Task: estimate the DFT-PBEsol result for In2AsSb [P3m1].
Answer: elastic constant C44 19.92 GPa, Poisson's ratio (Hill average) 0.301, Vickers hardness (empirical estimate) 3.318 GPa, longitudinal speed of sound in a polycrystal 3.700 km/s, transverse speed of sound in a polycrystal 1.974 km/s and elastic Debye temperature 208.1 K

Q: What does DFT (LDA) give for AlB3N3Sb [Pmm2] (remark: doubtful: it includes the strain energy of another functional's geometry)?
A: The formation energy is -0.31 eV/atom.

Task: estimate the vdW-DF-cx result for CoFeO6Pb2 [Fm-3m] (at a pressure of 4 GPa).
Answer: density of states within about 0.2 eV of the Fermi level 0.590 states/eV per atom, spin polarisation near the Fermi level -9.48 % and largest spin moment on one atom 2.523 μB

Measurements on Re (P63/mmc) find a shear modulus of 178.6 GPa and a Poisson's ratio of 0.26 (polycrystal, 298 K). Measurements on Re (hcp, P63/mmc) find a Young's modulus of 461 GPa.
Task: estimate the EAM (force field) result for face-centered cubic Re.
Answer: shear modulus (Hill average) 161.5 GPa, Young's modulus (Hill average) 423.2 GPa, elastic constant C11 495.1 GPa, elastic constant C12 310.6 GPa, elastic constant C44 235.0 GPa and Poisson's ratio (Hill average) 0.310

Q: What does r2SCAN+D4 give for Ga3InSe3Te [P3m1] (+1% uniaxial deformation along [11-20])?
A: The volume is 27.5 Å³/atom.

Q: What does MACE-MPA-0 (machine-learned potential) give for CdHg2Mg2Te5 [I-4m2] (remark: without LO-TO splitting)?
A: The highest zone-center phonon frequency is 244 cm-1.

Q: What does DFT-PBEsol give for ReTcB4 [C2/m] (-0.75% biaxial strain in the (001) plane)?
A: The volume is 8.8 Å³/atom.

When O3SrZr (orthorhombic perovskite, Pnma) is measured, the formation enthalpy is -1768 kJ/mol (powder, 298.15 K, emf third-law analysis combined with binary oxide data).
Q: What does SevenNet-0 (machine-learned potential) give for tetragonal O3SrZr?
A: The formation energy is -3.26 eV/atom.

Experimentally, Fe (bct, I4/mmm) has a saturation moment per atom of 2.2 μB (40 K, 0.8 nm film on MgO(001), Au capped, polarised neutron reflection).
Q: What does DFT-PBE give for Fe [I4/mmm] (-1.2% (110) biaxial strain)?
A: The net magnetic moment is 0.00 μB/atom.

Q: What does DFT-PBEsol give for Hf3MoC4 [R-3m] (+0.75% biaxial strain in the (0001) plane)?
A: The lattice constant a is 3.228 Å, the lattice constant c is 31.21 Å, the density is 12.02 g/cm³, the mean distance to the nearest neighbour is 2.263 Å, the shortest distance from Hf to its first shell of neighbours is 2.291 Å and the longest distance from Hf to its first shell of neighbours is 2.295 Å.

Task: estimate the DFT (LDA) result for monoclinic CoGe [C2/m].
Answer: volume 12.5 Å³/atom

Q: What does DFT-PBE give for spinel Co2CuSe4?
A: The density is 6.550 g/cm³, the mean distance to the nearest neighbour is 2.386 Å, the lattice constant a is 10.03 Å and the mean distance from the Se site to its 4 nearest neighbours is 2.388 Å.

Task: estimate the DFT-PBEsol result for BaCaHf2O6 [Fm-3m].
Answer: mean electron effective mass 0.48 m_e

Q: What does HSE06@PBE give for GeO4Zr [I41/a] (+0.75% uniaxial deformation along [001])?
A: The computed smallest direct gap is 6.123 eV.

Task: estimate the DFT-r2SCAN result for BiO3Ti [Pm-3m] (at a pressure of 2 GPa).
Answer: density of states within about 0.2 eV of the Fermi level 0.466 states/eV per atom

Task: estimate the DFT-PBE result for LiScO2 [P-6m2].
Answer: elastic Debye temperature 646.1 K

Task: estimate the DFT-PBE result for Br6K2Re [Fm-3m] (fixed K2ReCl6 cell) (remark: doubtful).
Answer: computed band gap 0.63 eV

Q: What does DFT-PBE give for ZrTa2Co3B5 [P63/mmc]?
A: The lattice constant a is 3.306 Å and the lattice constant c is 26.60 Å.

Task: estimate the DFT-PBEsol result for FH7Mg4 [Amm2] (-1.5% uniaxial deformation along [010]).
Answer: energy relative to the unstrained cell 0.844 meV/atom and uniaxial stress, positive in tension -1.547 GPa

Q: What does DFT-r2SCAN give for K2NbO6Ta [P4/mmm]?
A: The formation energy is -2.85 eV/atom.

Q: What does PBE+U give for CaFe3Mn4O12 [R-3]?
A: The lattice constant a is 10.61 Å and the lattice constant c is 6.473 Å.

Task: estimate the revTPSS result for Zn4Hg2SeSTe4 [C2].
Answer: hole mass (harmonic mean over directions) 0.118 m_e

Q: What does DFT-PBE give for AsGa2In2Sb3 [R3m]?
A: The volume is 31.5 Å³/atom.

Q: What does PBE0@PBE give for Al4AsP3 [Amm2] (-3.6% (001) biaxial strain)?
A: The computed band gap is 2.25 eV.

Q: What does r2SCAN+D3(BJ) give for TiSSe [P63mc]?
A: The density is 4.252 g/cm³, the mean distance to the nearest neighbour is 2.456 Å, the lattice constant a is 3.465 Å, the lattice constant c is 11.94 Å and the mean distance from the Ti site to its 6 nearest neighbours is 2.482 Å.

When unstrained BN (phase not stated) is measured, the static permittivity is 4 (ceramic, 298 to 373 K, at 10 MHz).
Q: What does DFT-PBEsol give for w-BN (+1% (10-10) biaxial strain)?
A: The static dielectric constant is 6.9.

Q: What does DFT-HSE06 give for CGe [P63/mmc] (P63/mmc starting geometry)?
A: The computed smallest direct gap is 2.076 eV.

Q: What does PW91 give for Ca3F8Pb [Cmmm] (remark: doubtful: it includes the strain energy of another functional's geometry)?
A: The formation energy is -3.55 eV/atom.

Q: What does DFT-PBE give for MoO9W2 [Cmmm] (+2% (001) biaxial strain, out-of-plane dimension fixed)?
A: The mean distance to the nearest neighbour is 1.931 Å, the shortest distance from W to its first shell of neighbours is 1.915 Å and the longest distance from W to its first shell of neighbours is 1.951 Å.

Q: What does DFT-PBE give for Co2Hg9K [P6/mmm] (-1% uniaxial deformation along [1-100])?
A: The lattice constant a is 9.036 Å, the lattice constant c is 4.232 Å, the density is 10.80 g/cm³, the mean distance to the nearest neighbour is 2.870 Å, the shortest distance from Co to its first shell of neighbours is 2.617 Å and the longest distance from Co to its first shell of neighbours is 2.932 Å.

Q: What does rev-vdW-DF2 give for PtPdSe2S2 [P21]?
A: The shortest distance from Pd to its first shell of neighbours is 2.348 Å and the longest distance from Pd to its first shell of neighbours is 2.470 Å.

Q: What does DFT-PBEsol give for RuIn3 [P42/mnm] (+1.2% biaxial strain in the (001) plane)?
A: The energy relative to the unstrained cell is 2.396 meV/atom and the mean in-plane stress, positive in tension is 1.688 GPa.